DFT results

Compound & Space group & Case & Method & Remark & Result & experimental value \\
\hline
BAlPSb & Pmm2, no. 25 & - & PBE+D3 & - & calculated band-gap energy 0.00 eV & - \\
BaAg₂TiSe₄ & I222, no. 23 & - & PET-MAD-S 1.6 (machine-learned potential) & - & lowest q = 0 optical phonon frequency ν_opt (minus sign if imaginary) 31.28 cm⁻¹ & - \\
WMoSTe3 & Imm2 & - & PBEsol & - & orientationally averaged effective hole mass (harmonic average) 0.616 m₀ & - \\
Ti₇C₃N₄ & R3m, no. 160 & +0.75% isotropic strain within the (112̄0) plane & r2SCAN & - & a 3.034 Å; unit-cell parameter c 52.27 Å; density 5.136 g/cm^3; nearest-neighbor distance averaged over all atoms 2.129 Å; smallest first-neighbour distance of titanium 2.114 Å; maximum first-shell bond length around titanium 2.190 Å & - \\
MoW3S6Se2 & Cm & -0.8% uniaxial strain along [001] & PET-OMAD-S+D3(BJ) (machine-learned potential) & - & mean atomic volume 17.0 A^3/atom & - \\
TaTi₂Se₆ & C2/m, no. 12 & - & SCAN & - & average DOS within approximately ±0.2 eV of the Fermi level 0.407 states/eV per atom & - \\
double perovskite Sm₂CoMnO₆ & - & - & PBE+U & - & E_form -2.83 eV per atom & - \\
27R-silicon carbide & - & - & LDA & doubtful: it includes the strain energy of another functional's geometry & E_form -0.28 eV per atom & SiC (cubic, beta, F-43m): formation enthalpy = -65.3 kJ/mol (298.15 K) \\
La6Mn6Si17 & I-43m & - & PBE & - & a 10.67 Å & - \\
marcasite-type iron diselenide & Pnnm, no. 58 & - & LDA+U & - & mean atomic volume 15.9 A^3/atom & volume = 16.61 Å³/atom (diffraction) \\
ScSb₃Se₂Te₄ & R3m, no. 160 & - & LDA & - & E_form -0.47 eV per atom & - \\
Li8RhO6 & P63cm & - & r2SCAN & - & calculated band-gap energy 0.00 eV & - \\
ordered GaSe₀.₅S₀.₅ & P6̄m2, no. 187 & -2% uniaxial deformation along [11̄00] & optB88-vdW & - & electron band mass 0.16 m₀ & - \\
ordered SrHf₀.₅Ti₀.₅O₃ & P4mm, no. 99 & - & PBE & doubtful & orientationally averaged effective hole mass (harmonic average) 1.411 m₀ & - \\
Hf₂N₂O & Cmcm, no. 63 & at the lattice parameters of Ti₂N₂O & PBEsol & - & nearest-neighbor distance averaged over all atoms 1.983 Å; Hf-site bond length averaged over the 4 nearest neighbours 2.063 Å & - \\
MgSiCSe & R3m, no. 160 & - & PBEsol & doubtful & first-shell ⟨d⟩ at the Si site 1.705 Å & - \\
W2Se3Te & P21/m & - & GW (G₀W₀@PBEsol) & - & calculated smallest direct gap 1.244 eV & - \\
PbSn₂SSe₂ & P3̄m1, no. 164 & -3.6% isotropic strain within the (112̄0) plane & PET-OMat-S (machine-learned potential) & - & energy relative to the unstrained structure 19.85 meV per atom; mean biaxial stress (tension positive) -3.367 GPa & - \\
Hf2N2S & P63/mmc & -4.5% biaxial strain in the (0001) plane & PBEsol & - & ε_⊥ (normal to the (0001) plane) 3.685 % & - \\
ordered Hf₀.₅Ti₀.₅O₂ & P4̄m2, no. 115 & at a pressure of 12 GPa & r2SCAN & - & volume change -5.422 % & - \\
Ta₂NbC₃ & P6̄m2, no. 187 & -1% uniaxial deformation along [0001] & WC & - & average DOS within approximately ±0.4 eV of the Fermi level 0.435 states/eV per atom & - \\
Ca6AgIn & P-6m2 & - & MACE-MPA-0 (machine-learned potential) & - & mean atomic volume 32.6 A^3/atom & - \\
GaInO₃ & R32, no. 155 & -0.75% uniaxial deformation along [0001] & LAK & - & calculated band-gap energy 2.65 eV & unstrained GaInO3 (β-Ga2O3 type, C2/m): band gap = 3.3 eV (approximate) \\
V₆SiAs & Pm3̄, no. 200 & - & PET-OMAD-S (machine-learned potential) & - & E_form -0.51 eV per atom & - \\
TiSe2 & - & sheet, on the lattice of TiS2 & LDA & - & average DOS within approximately ±0.2 eV of the Fermi level 0.359 states/eV per atom & - \\
calcium fluoride & Fm3̄m, no. 225 & +1% axial strain along [001] at fixed cross-section & GW (G₀W₀@PBE) & - & calculated band-gap energy 10.33 eV & unstrained CaF2 (Fm-3m): band gap = 12.5 eV \\
quartz (silica) & P3₂21, no. 154 & - & PBE & - & E − E(P3121) 0.00 meV per atom & - \\
CuZn₃Sn₂ & Pmm2, no. 25 & - & LDA & - & average DOS within approximately ±0.2 eV of the Fermi level 0.298 states/eV per atom & - \\
cubic magnesium stannide & - & at a pressure of 6 GPa & LDA & - & mean atomic volume 22.5 A^3/atom & Mg2Sn (Fm-3m) at ambient pressure: volume = 25.80 Å³/atom (diffraction) \\
SnO2 & - & sheet & HSE06 & - & ionization potential 9.59 eV & - \\
ordered Sn₀.₅Ge₀.₂₅Si₀.₂₅ & Pm, no. 6 & - & rev-vdW-DF2 & - & average DOS within approximately ±0.4 eV of the Fermi level 0.096 states/eV per atom & - \\
Na2PtO6 & R-3 & - & PBEsol & doubtful & orientationally averaged effective hole mass (harmonic average) 2.383 m₀ & - \\